SrZrN<sub>2</sub> in P4/nmm, no. 129 was studied in PBEsol on HSE06 bands with spin–orbit coupling, where its directionally averaged electron mobility at 300 K equals 72.32 cm²/(V s), its electron mobility in the ab plane at 300 K equals 108.4 cm²/(V s) and its μ<sub>e</sub> along c at 300 K equals 0.093 cm²/(V s).
Within PBEsol on HSE06 bands with spin–orbit coupling, Al<sub>2</sub>CS in P-4m2, no. 115 ([001], [110] shear strain component = +6.75%) is found to have a directionally averaged electron mobility at 300 K of 734.6 cm²/(V s) and a hole mobility μ<sub>h</sub> at 300 K (averaged over directions) of 151.3 cm²/(V s).
RbIrSe2 in R-3m was studied in PBEsol on HSE06 bands with spin–orbit coupling, where its directionally averaged electron mobility at 300 K equals 208.1 cm²/(V s), its electron mobility in the ab plane at 300 K equals 259.8 cm²/(V s), its μ<sub>e</sub> along c at 300 K equals 104.8 cm²/(V s), its hole mobility μ<sub>h</sub> at 300 K (averaged over directions) equals 22.75 cm²/(V s), its in-plane (ab) hole mobility at 300 K equals 29.59 cm²/(V s) and its 300 K hole mobility along the crystallographic c axis equals 9.062 cm²/(V s).
Al<sub>2</sub>AsSb in P3m1, no. 156 was studied in PBEsol on HSE06 bands with spin–orbit coupling, where its directionally averaged electron mobility at 300 K equals 3084 cm²/(V s), its electron mobility in the ab plane at 300 K equals 3289 cm²/(V s), its μ<sub>e</sub> along c at 300 K equals 2674 cm²/(V s), its directionally averaged electron mobility in the plane of the applied strain at T = 300 K equals 3289 cm²/(V s), its electron mobility μ<sub>e</sub> normal to the strain plane at 300 K equals 2674 cm²/(V s) and its hole mobility μ<sub>h</sub> at 300 K (averaged over directions) equals 664.5 cm²/(V s).
Within PBEsol on HSE06 bands with spin–orbit coupling, zirconium disulfide in R-3m, no. 166 (under biaxial strain of +3% in the (0001) plane) is found to have a directionally averaged electron mobility at 300 K of 39.36 cm²/(V s), a directionally averaged electron mobility in the plane of the applied strain at T = 300 K of 43.72 cm²/(V s) and an electron mobility μ<sub>e</sub> normal to the strain plane at 300 K of 30.65 cm²/(V s). Experimentally, ZrS2 (C6 (CdI2 type), P-3m1) has an electron mobility of 4.3 cm²/(V s) (single crystal, 1.1e+18 carriers per cm³, in the basal plane, 298 K, Hall mobility, n-type).
Within PBEsol on HSE06 bands with spin–orbit coupling, B2AsSb in P-4m2 (-0.75% uniaxial strain along [001]) (remark: doubtful) is found to have a directionally averaged electron mobility at 300 K of 1123 cm²/(V s), an electron mobility parallel to the applied stress at 300 K of 215.3 cm²/(V s), an average electron mobility perpendicular to the stress at 300 K of 1578 cm²/(V s), a hole mobility μ<sub>h</sub> at 300 K (averaged over directions) of 2259 cm²/(V s), a 300 K mobility of holes in the loading direction of 2322 cm²/(V s) and a mean hole mobility transverse to the applied stress at 300 K of 2228 cm²/(V s).
beryllium sulfide in P4<sub>2</sub>/mnm, no. 136 was studied in PBEsol on HSE06 bands with spin–orbit coupling, where its directionally averaged electron mobility at 300 K equals 393.8 cm²/(V s), its electron mobility in the ab plane at 300 K equals 415.3 cm²/(V s), its μ<sub>e</sub> along c at 300 K equals 350.6 cm²/(V s), its hole mobility μ<sub>h</sub> at 300 K (averaged over directions) equals 110.1 cm²/(V s), its in-plane (ab) hole mobility at 300 K equals 125.0 cm²/(V s) and its 300 K hole mobility along the crystallographic c axis equals 80.16 cm²/(V s).
HfZrN<sub>2</sub>O in I4mm, no. 107 was studied in PBEsol on HSE06 bands with spin–orbit coupling, where its directionally averaged electron mobility at 300 K equals 183.3 cm²/(V s), its electron mobility in the ab plane at 300 K equals 273.9 cm²/(V s), its μ<sub>e</sub> along c at 300 K equals 2.103 cm²/(V s), its electron mobility parallel to the applied stress at 300 K equals 273.9 cm²/(V s), its average electron mobility perpendicular to the stress at 300 K equals 138.0 cm²/(V s) and its hole mobility μ<sub>h</sub> at 300 K (averaged over directions) equals 73.69 cm²/(V s).
w-boron nitride (under uniaxial strain of -2.4% in the [11-20] direction) was studied in PBEsol on HSE06 bands with spin–orbit coupling, where its directionally averaged electron mobility at 300 K equals 2819 cm²/(V s), its electron mobility parallel to the applied stress at 300 K equals 2949 cm²/(V s), its average electron mobility perpendicular to the stress at 300 K equals 2753 cm²/(V s), its hole mobility μ<sub>h</sub> at 300 K (averaged over directions) equals 839.7 cm²/(V s), its 300 K mobility of holes in the loading direction equals 1584 cm²/(V s) and its mean hole mobility transverse to the applied stress at 300 K equals 467.8 cm²/(V s). In experiments on BN (cubic, F-43m), the hole mobility is 500 cm²/(V s) (300 K, p-type, acceptor concentration 5e18 cm-3). In experiments on unstrained BN (cubic, F-43m), the electron mobility is 200 cm²/(V s) (300 K).
ScInGa<sub>2</sub>N<sub>4</sub> in P2/m, no. 10 was studied in PBEsol on HSE06 bands with spin–orbit coupling (remark: doubtful), where its directionally averaged electron mobility at 300 K equals 663.5 cm²/(V s), its electron mobility parallel to the applied stress at 300 K equals 774.4 cm²/(V s) and its average electron mobility perpendicular to the stress at 300 K equals 608.0 cm²/(V s).
cadmium germanium nitride in I-42d, no. 122 was studied in PBEsol on HSE06 bands with spin–orbit coupling, where its directionally averaged electron mobility at 300 K equals 856.2 cm²/(V s), its electron mobility in the ab plane at 300 K equals 879.3 cm²/(V s), its μ<sub>e</sub> along c at 300 K equals 810.1 cm²/(V s), its directionally averaged electron mobility in the plane of the applied strain at T = 300 K equals 879.3 cm²/(V s), its electron mobility μ<sub>e</sub> normal to the strain plane at 300 K equals 810.1 cm²/(V s) and its hole mobility μ<sub>h</sub> at 300 K (averaged over directions) equals 27.61 cm²/(V s).
GaAl<sub>2</sub>As<sub>3</sub> in I-4m2, no. 119 was studied in PBEsol on HSE06 bands with spin–orbit coupling, where its directionally averaged electron mobility at 300 K equals 401.2 cm²/(V s), its electron mobility in the ab plane at 300 K equals 392.8 cm²/(V s), its μ<sub>e</sub> along c at 300 K equals 418.1 cm²/(V s), its electron mobility parallel to the applied stress at 300 K equals 418.1 cm²/(V s), its average electron mobility perpendicular to the stress at 300 K equals 392.8 cm²/(V s) and its hole mobility μ<sub>h</sub> at 300 K (averaged over directions) equals 246.4 cm²/(V s).
CsSrAs in P4/nmm, no. 129 was studied in PBEsol on HSE06 bands with spin–orbit coupling, where its directionally averaged electron mobility at 300 K equals 121.0 cm²/(V s), its electron mobility in the ab plane at 300 K equals 121.3 cm²/(V s) and its μ<sub>e</sub> along c at 300 K equals 120.2 cm²/(V s).
Within PBEsol on HSE06 bands with spin–orbit coupling, rutile tin dioxide in P4<sub>2</sub>/mnm, no. 136 (under biaxial strain of +1.2% in the (110) plane) is found to have a directionally averaged electron mobility at 300 K of 409.1 cm²/(V s), a directionally averaged electron mobility in the plane of the applied strain at T = 300 K of 434.4 cm²/(V s) and an electron mobility μ<sub>e</sub> normal to the strain plane at 300 K of 358.6 cm²/(V s). In the lab, unstrained SnO2 (P42/mnm) shows an electron mobility of 240 cm²/(V s) (approximate).
Within PBEsol on HSE06 bands with spin–orbit coupling, NaAgS in P4/nmm, no. 129 is found to have a directionally averaged electron mobility at 300 K of 113.2 cm²/(V s), an electron mobility in the ab plane at 300 K of 115.2 cm²/(V s) and a μ<sub>e</sub> along c at 300 K of 109.0 cm²/(V s).
CdZnS<sub>2</sub> in P-4m2, no. 115 (under uniaxial strain of +1.6% in the [001] direction) was studied in PBEsol on HSE06 bands with spin–orbit coupling, where its directionally averaged electron mobility at 300 K equals 407.2 cm²/(V s), its electron mobility parallel to the applied stress at 300 K equals 412.9 cm²/(V s), its average electron mobility perpendicular to the stress at 300 K equals 404.4 cm²/(V s), its hole mobility μ<sub>h</sub> at 300 K (averaged over directions) equals 43.35 cm²/(V s), its 300 K mobility of holes in the loading direction equals 41.56 cm²/(V s) and its mean hole mobility transverse to the applied stress at 300 K equals 44.25 cm²/(V s).
Within PBEsol on HSE06 bands with spin–orbit coupling, IGZO in R3m, no. 160 is found to have a directionally averaged electron mobility at 300 K of 329.2 cm²/(V s), an electron mobility in the ab plane at 300 K of 348.4 cm²/(V s), a μ<sub>e</sub> along c at 300 K of 290.7 cm²/(V s), a directionally averaged electron mobility in the plane of the applied strain at T = 300 K of 319.6 cm²/(V s) and an electron mobility μ<sub>e</sub> normal to the strain plane at 300 K of 348.4 cm²/(V s). Experiment gives InGaZnO4 (amorphous) an electron mobility of 2.5 cm²/(V s) (Hall mobility, low-quality film (low laser fluence), as deposited, 3-5e19 carriers per cm3) and an electron mobility of 20.8 cm²/(V s) (7.7e+19 carriers per cm³, 298 K, Hall mobility, n-type, nominal target composition, film Zn content differs, van der Pauw).
Within PBEsol on HSE06 bands with spin–orbit coupling, CdAlSbSe in R3m, no. 160 (under biaxial strain of -2.4% in the (0001) plane) is found to have a directionally averaged electron mobility at 300 K of 1154 cm²/(V s), a directionally averaged electron mobility in the plane of the applied strain at T = 300 K of 1033 cm²/(V s), an electron mobility μ<sub>e</sub> normal to the strain plane at 300 K of 1396 cm²/(V s), a hole mobility μ<sub>h</sub> at 300 K (averaged over directions) of 289.7 cm²/(V s), an average μ<sub>h</sub> in the strain plane at 300 K of 404.0 cm²/(V s) and a μ<sub>h</sub> (300 K, perpendicular to the strained plane) of 60.96 cm²/(V s).
Within PBEsol on HSE06 bands with spin–orbit coupling, KLiZnS<sub>2</sub> in I-4m2, no. 119 is found to have a directionally averaged electron mobility at 300 K of 101.4 cm²/(V s), an electron mobility in the ab plane at 300 K of 112.3 cm²/(V s) and a μ<sub>e</sub> along c at 300 K of 79.63 cm²/(V s).
Within PBEsol on HSE06 bands with spin–orbit coupling, Mg<sub>3</sub>HgO<sub>4</sub> in P-43m, no. 215 is found to have a directionally averaged electron mobility at 300 K of 156.3 cm²/(V s).
BeZnS<sub>2</sub> in P-4m2, no. 115 (under biaxial strain of +1.5% in the (001) plane) was studied in PBEsol on HSE06 bands with spin–orbit coupling, where its directionally averaged electron mobility at 300 K equals 99.70 cm²/(V s), its directionally averaged electron mobility in the plane of the applied strain at T = 300 K equals 124.6 cm²/(V s), its electron mobility μ<sub>e</sub> normal to the strain plane at 300 K equals 49.82 cm²/(V s), its hole mobility μ<sub>h</sub> at 300 K (averaged over directions) equals 68.95 cm²/(V s), its average μ<sub>h</sub> in the strain plane at 300 K equals 69.44 cm²/(V s) and its μ<sub>h</sub> (300 K, perpendicular to the strained plane) equals 67.96 cm²/(V s).
GaAl<sub>3</sub>N<sub>4</sub> in Cm, no. 8 (under biaxial strain of -1% in the (001) plane) was studied in PBEsol on HSE06 bands with spin–orbit coupling, where its directionally averaged electron mobility at 300 K equals 843.8 cm²/(V s), its directionally averaged electron mobility in the plane of the applied strain at T = 300 K equals 805.2 cm²/(V s), its electron mobility μ<sub>e</sub> normal to the strain plane at 300 K equals 920.9 cm²/(V s), its hole mobility μ<sub>h</sub> at 300 K (averaged over directions) equals 55.48 cm²/(V s), its average μ<sub>h</sub> in the strain plane at 300 K equals 62.78 cm²/(V s) and its μ<sub>h</sub> (300 K, perpendicular to the strained plane) equals 40.89 cm²/(V s). Experiment gives Al0.75Ga0.25N (alloy, P63mc) an electron mobility of 26 cm²/(V s) (film, doped, 5.6e+18 carriers per cm³, 295 K, Hall mobility, Hall effect).
zinc-blende AlP in F-43m was studied in PBEsol on HSE06 bands with spin–orbit coupling, where its directionally averaged electron mobility at 300 K equals 551.3 cm²/(V s), its directionally averaged electron mobility in the plane of the applied strain at T = 300 K equals 551.3 cm²/(V s), its electron mobility μ<sub>e</sub> normal to the strain plane at 300 K equals 551.3 cm²/(V s), its hole mobility μ<sub>h</sub> at 300 K (averaged over directions) equals 103.4 cm²/(V s), its average μ<sub>h</sub> in the strain plane at 300 K equals 103.4 cm²/(V s) and its μ<sub>h</sub> (300 K, perpendicular to the strained plane) equals 103.4 cm²/(V s). In experiments on AlP (F-43m), the electron mobility is 80 cm²/(V s) (295 K, Hall mobility).
Within PBEsol on HSE06 bands with spin–orbit coupling, AlB<sub>2</sub>N<sub>3</sub> in Imm2, no. 44 (under biaxial strain of +1% in the (010) plane) is found to have a directionally averaged electron mobility at 300 K of 686.9 cm²/(V s), a directionally averaged electron mobility in the plane of the applied strain at T = 300 K of 709.1 cm²/(V s), an electron mobility μ<sub>e</sub> normal to the strain plane at 300 K of 642.5 cm²/(V s), a hole mobility μ<sub>h</sub> at 300 K (averaged over directions) of 164.1 cm²/(V s), an average μ<sub>h</sub> in the strain plane at 300 K of 234.9 cm²/(V s) and a μ<sub>h</sub> (300 K, perpendicular to the strained plane) of 22.64 cm²/(V s).